DFT results

DFT (PBEsol) gives CeMgSn (Pnma) a highest magnetic moment on any atom of 0.98 Bohr magnetons, a magnetization of 0.19 T, a magnitude of the spin polarisation P at the Fermi energy of 79 % and an energy by which FM order is favored over the best competing order of 14 meV per magnetic atom. When it is measured, the ordered moment is 1.45 μB (for Ce, 2 K, neutron powder diffraction).
hybrid DFT (HSE06) predicts that anatase-type TaON has a theoretical band gap of 2.63 eV. In experiments on TaON (P21/c), the band gap is 2.5 eV.
DFT (r2SCAN) predicts that cubic SrF2 (Fm-3m, cubic) (NSP calculation) has a modulus of rigidity of 36.8 GPa and an elastic modulus of 94.9 GPa. Experiment gives SrF2 (Fm-3m) a shear modulus of 34.6 GPa (300 K, Hill average of single-crystal elastic constants) and a Young's modulus of 89 GPa.
r2SCAN+rVV10 predicts that ordered Mg0.5Zn0.5Te (P-4m2, tetragonal) has a compression modulus of 45 GPa.
G0W0 with spin-orbit coupling predicts that Cd5Ga2Se8 (I-4m2, tetragonal) has a theoretical band gap of 1.94 eV.
DFT (r2SCAN) gives a (0001)-oriented surface of ilmenite-type ZnTiO3 a H adsorption energy at an anion site of 0.93 eV.
band alignment in G0W0 (on r2SCAN's bands) gives a (2 0 -1)-oriented surface of Bi2AsS2 (C2/m, monoclinic) an E_vac − E_VBM (G0W0, lowest-energy surface) of 4.69 eV and a G0W0 electron affinity of 3.96 eV.
r2SCAN0 gives Ba11Sr4LaO16 (I4/mmm, tetragonal) a theoretical band gap of 0.00 eV.